Computed values

r²SCANh predicts that orthorhombic lead tetraborate (Pmn2<sub>1</sub>) has an atomic volume of 8.5 Å3/atom. Experiment gives it a volume of 8.58 Å³/atom (293 K, diffraction).
LAK gives CeRu4P12 (Im-3) an atomic volume of 15.7 Å3/atom.
PET-OMATPES (a learned potential that was trained on r²SCAN), at its own relaxed structure and not DFT's predicts that zinc silicate-I has an atomic volume of 12.4 Å3/atom. In the lab, it shows a volume of 12.52 Å³/atom (diffraction).
rVV10 gives orthorhombic tantalum nickel sulfide (Cmcm) an atomic volume of 20.1 Å3/atom.
r²SCAN+U predicts that cubic magnesium chromite (Fd-3m) has an atomic volume of 10.4 Å3/atom. Measurements on it find a volume of 10.32 Å³/atom (293 K, diffraction).
BLYP gives monoclinic LaVI<sub>5</sub>O<sub>16</sub> (P2<sub>1</sub>/c) an atomic volume of 17.2 Å3/atom. In the lab, it shows a volume of 15.52 Å³/atom (293 K, diffraction).
optB86b-vdW predicts that magnetite (Fe3O4) (Fd-3m) has an atomic volume of 10.3 Å3/atom. As measured, it has a volume of 10.50 Å³/atom (diffraction).
r²SCAN+D4 gives zinc telluride an atomic volume of 28.2 Å3/atom. As measured, it has a volume of 28.22 Å³/atom (diffraction).
r²SCAN0 gives rock-salt ytterbium monosulfide an atomic volume of 23.1 Å3/atom. In experiments on it, the volume is 22.87 Å³/atom (diffraction).
vdW-DF3-opt2 predicts that LaOs2 (P63/mmc) has an atomic volume of 19.0 Å3/atom. Experiment gives LaOs2 (Fd-3m) a volume of 19.29 Å³/atom (diffraction).
vdW-DF3-opt2 predicts that monoclinic manganese tetraboride (P2<sub>1</sub>/c) has an atomic volume of 7.2 Å3/atom. In the lab, MnB4 (C2/m) shows a volume of 7.33 Å³/atom (diffraction).
PBEsol gives orthorhombic La<sub>3</sub>LuSe<sub>6</sub> (Pnnm) an atomic volume of 26.2 Å3/atom. Experiment gives La3LuSe6 (Pnnm) a volume of 26.68 Å³/atom (193 K, diffraction).
rev-vdW-DF2 predicts that Heusler Co<sub>2</sub>TiAl has an atomic volume of 12.2 Å3/atom.
HSEsol gives cubic barium zirconate an atomic volume of 14.4 Å3/atom. In experiments on BaZrO3 (Pm-3m), the volume is 14.73 Å³/atom (diffraction).
HSEsol gives orthorhombic silicon diselenide an atomic volume of 29.5 Å3/atom. Experimentally, SiSe2 (Ibam) has a volume of 28.25 Å³/atom (diffraction).
PBE+D3 gives orthorhombic cadmium orthosilicate (Fddd) an atomic volume of 12.7 Å3/atom.